{"formula": "WC-type NbN", "sg": "P-6m2", "experimental value": "volume 10.44 Å³/atom (diffraction)", "xc": "MACE-MPA-0 (machine-learned potential)", "mean atomic volume [Å³/atom]": 10.9}